First-principles data

## L11 PtCu (R-3m)
BLYP results
remark: doubtful: it includes the strain energy of another functional's geometry
formation enthalpy: -0.14 eV atom⁻¹

## orthorhombic titanium platinum nickel silicide Ti₂PtNiSi₂ (100) surface (Pmn2₁), 5.6 Å slab
r2SCAN+rVV10 results
work function Φ: 4.62 eV

## orthorhombic PbSnNF (Pmm2)
rev-vdW-DF2 results
DOS within ~0.2 eV of EF: 0.211 states/eV per atom
mean Fermi velocity ⟨vF⟩: 4.200 10⁵ m/s

## 3R-molybdenum diselenide, ultrathin sheet, 3 ML
optB88-vdW results
remark: doubtful
electron affinity (EA): 4.13 eV

## rhombohedral ordered In₀.₆Al₀.₄P₀.₄As₀.₆ (R3m)
r²SCAN results
unit cell dimension a: 4.139 Å
lattice parameter c: 50.66 Å
D_calc: 4.541 g/cc
average nearest-neighbour interatomic distance: 2.471 Å
minimum nearest-neighbour distance: 2.358 Å

## gallium nitride (10-10) surface, 5.6 Å slab
HSE06@PBE results
theoretical band gap: 2.95 eV
observed: bulk GaN (2H, P63mc): band gap 3.39 eV (direct)

## trigonal strontium manganese tin oxide Sr₂MnSnO₆ (P-3m1)
SevenNet-l3i5 (machine-learned potential) results
compression modulus: 69 GPa

## high-temperature tetragonal niobium oxyphosphate, germanium-on-phosphorus substitution (Ge_{P}), sublattice concentration 1/4
GGA-PBE results
unit cell dimension a: 6.574 Å
lattice parameter c: 4.155 Å
average distance from the impurity site to the 4 nearest atoms: 1.742 Å
volumetric strain based on volume per atom: 1.979 %

## trigonal GaAl₂AsSb₂ (P3m1)
PET-OMat-S (machine-learned potential) results
mean atomic volume: 27.8 Å^3/atom

## cubic scandium oxide, neutral scandium vacancy (V_{Sc}) (site 1 of 2), 40-atom simulation cell, Sc-rich chemical potentials
r²SCAN results
defect formation energy: 14.67 eV

## tetragonal ordered Hf₀.₇₅Zr₀.₂₅N (P4/mmm), carbon-on-nitrogen substitution (C_{N}) (next to 2 Hf and 4 Zr), sublattice concentration 1/16
TPSS results
DOS within ~0.4 eV of EF: 0.297 states/eV per atom

## rhombohedral scandium carbide Sc₄C₃ (R-3m)
r²SCAN results
theoretical maximum gap around the Fermi energy: 0.504 eV
theoretical occupied-unoccupied gap: 0.504 eV

## hexagonal niobium molybdenum nitride NbMoN₂ (11-20) surface (P-6m2), 4.4 Å slab
GGA-PBEsol results
DOS within ~0.2 eV of EF: 0.691 states/eV per atom

## face-centered cubic ruthenium (110) surface, 8.0 Å slab
GGA-PBEsol results
work function Φ: 4.38 eV
observed: Ru (hexagonal close packed, P63/mmc): work function 4.71 eV

## Sc4SeTe4S, sheet
GGA-PBE results
average nearest-neighbour interatomic distance: 2.717 Å
out-of-plane distance between the outermost atoms: 7.036 Å
unit cell dimension a: 3.827 Å
b lattice parameter: 14.50 Å
average distance between Te and its 3 nearest neighbours: 2.922 Å
average distance between S and its 3 nearest neighbours: 2.520 Å

## tetragonal ordered Hf₀.₂₅Zr₀.₇₅SiS (I4mm), nitrogen-on-sulfur substitution (N_{S}) (next to 5 Zr), sublattice concentration 1/8
GGA-PBEsol results
remark: doubtful
energy of substitution: 1.79 eV

## TaSnS4 (P2/m), neutral Sn interstitial, 24-atom cell, from the pure elements
optB88-vdW results
remark: doubtful: it includes the strain energy of another functional's geometry
defect formation energy: 0.92 eV

## Ti3CN2 (C2/c), (010) surface, 4.5 Å film
MACE-MPA-0 (machine-learned potential) results
surface energy per unit area: 3.37 J/m^2

## trigonal Ba₂PbZr₂TiO₉ (P3m1)
r²SCAN results
remark: doubtful: it includes the strain energy of another functional's geometry
ΔH_mix relative to Pb₃Zr₂TiO₉ (P3m1) and Ba₃Zr₂TiO₉ (P3m1): 5.618 meV atom⁻¹

## Ti4N4SO (Cm)
GGA-PBEsol results
theoretical band gap: 1.63 eV

## monoclinic Mn₅Pt₃Ni₄ intermetallic (Pm)
r²SCAN results
remark: not the ground state
net spin moment: 1.88 μB per atom

## rhombohedral ordered AlP₀.₅As₀.₅ (R3m), neutral phosphorus-on-arsenic antisite (P_{As}), vs. pure elements, 64 atoms/cell
PET-OMat-S (machine-learned potential) results
defect formation energy: -0.32 eV

## trigonal palladium platinum telluride Pd₃PtTe₄ (10-10) surface (P-3m1), 10.8 Å slab
LDA results
remark: doubtful
DOS within ~0.2 eV of EF: 0.505 states/eV per atom

## cotunnite (PbCl2) (Pnma)
HSE06@PBE results
theoretical band gap: 4.76 eV
observed: band gap 4.86 eV (probably a direct gap, at an unstated temperature, from optical spectra, on microcrystals embedded in NaCl)